We ran rVV10 on C2N2Se in Pbca, #61 (lattice parameters set to C2N2S values) and found that its calculated direct gap Eg,dir is 3.069 eV.

We ran HSE06@PBE on Hf2N2O in C2/m, #12 (-1% equibiaxial strain in (001)) and found that its calculated direct gap Eg,dir is 3.417 eV.

We ran HSE06+D3 on WS2 in P-6m2, #187 (+0.75% equibiaxial strain in (0001)) and found that its calculated direct gap Eg,dir is 2.244 eV, its directionally averaged hole effective mass (harmonic mean) is 0.670 m_e, its strain-induced change in total energy is 1.881 meV atom⁻¹ and its average of the two in-plane principal stresses (tension taken as positive) is 2.287 GPa. Experiment gives WS2 (single layer, P63/mmc) a hole mass of 0.4 m_e (monolayer, film, 110 K, ARPES). Experiment gives unstrained WS2 (P63/mmc) a smallest direct gap of 1.97 eV (spectroscopic ellipsometry).

We ran HSE on Hg2MgO3 in Cmc21 and found that its calculated direct gap Eg,dir is 0.868 eV.

When CsKSnF6 in P312, #149 is calculated with DFT-LDA, the calculated direct gap Eg,dir is 5.416 eV.

We ran HISS+SOC on CdS in P3m1 and found that its calculated direct gap Eg,dir is 2.571 eV. Experimentally, CdS (wurtzite, P63mc) has a band gap of 2.42 eV (at Γ).

We ran HSE on C6H16I2N2Pd in C2/c (at 3 GPa) and found that its calculated direct gap Eg,dir is 2.650 eV and its directionally averaged hole effective mass (harmonic mean) is 1.457 m_e.

We ran HSE12 on In4GaN5 in I-4 (+1.2% biaxial strain in the (001) plane) and found that its calculated direct gap Eg,dir is 1.155 eV, its strain-induced change in total energy is 2.190 meV atom⁻¹ and its average of the two in-plane principal stresses (tension taken as positive) is 2.000 GPa. When Ga0.2In0.8N (alloy, P63mc) is measured, the band gap is 0.98 eV (film, 10 K, photoluminescence).

When Cd4STe3 in P3m1, #156 is calculated with PBEsol+D3(BJ), the calculated direct gap Eg,dir is 0.179 eV.

When Ca3Bi3As2PS3 in Cm, #8 is calculated with HSE, the calculated direct gap Eg,dir is 1.509 eV and the directionally averaged hole effective mass (harmonic mean) is 0.443 m_e.

When GaAl4As4Sb in Imm2, #44 (-1.5% equibiaxial strain in (001)) is calculated with SCAN, the calculated direct gap Eg,dir is 1.215 eV.

We ran GGA-PBEsol on CsKGe2P2 in P3m1, #156 and found that its calculated direct gap Eg,dir is 0.564 eV.

We ran revM06 on B6NP5 in Pmm2, #25 and found that its calculated direct gap Eg,dir is 2.968 eV.

We ran RS-DDH on LiO2F in P42/ncm, #138 and found that its calculated direct gap Eg,dir is 4.470 eV.

We ran OFR2 on NaLiZrF6 in P312, #149 and found that its calculated direct gap Eg,dir is 7.015 eV.

We ran HSE on BeHg3STe3 in Amm2, #38 and found that its calculated direct gap Eg,dir is 0.503 eV and its directionally averaged hole effective mass (harmonic mean) is 0.128 m_e.

When palmierite-type Ba3Nb2O8 (at 1.5 gigapascals) is calculated with mBJ, the calculated direct gap Eg,dir is 5.838 eV.

We ran HSE on Zn3ScInSe6 in R3, #146 and found that its calculated direct gap Eg,dir is 2.412 eV and its directionally averaged hole effective mass (harmonic mean) is 0.675 m_e.

When Mg4SSe2Te in C222, #21 (ε_[001] = +1.6%, uniaxial) is calculated with HSE12s, the calculated direct gap Eg,dir is 3.305 eV.

We ran optB86b-vdW on InAl3P2SbAs in Cm and found that its calculated direct gap Eg,dir is 0.847 eV.

When C4H6N2O4 in P-1, #2 (at 2 gigapascals) is calculated with optB86b-vdW, the calculated direct gap Eg,dir is 2.994 eV.

When CsMg2Zn2As3 in Pmmm, #47 is calculated with HSE, the calculated direct gap Eg,dir is 1.456 eV.

We ran DFT-LDA on NaC9H7O7 in P-1 (-0.5% uniaxial strain along [001]) and found that its calculated direct gap Eg,dir is 3.269 eV.

When Sr2MgO2I2 in C2/m is calculated with GGA-PBEsol, the calculated direct gap Eg,dir is 3.377 eV.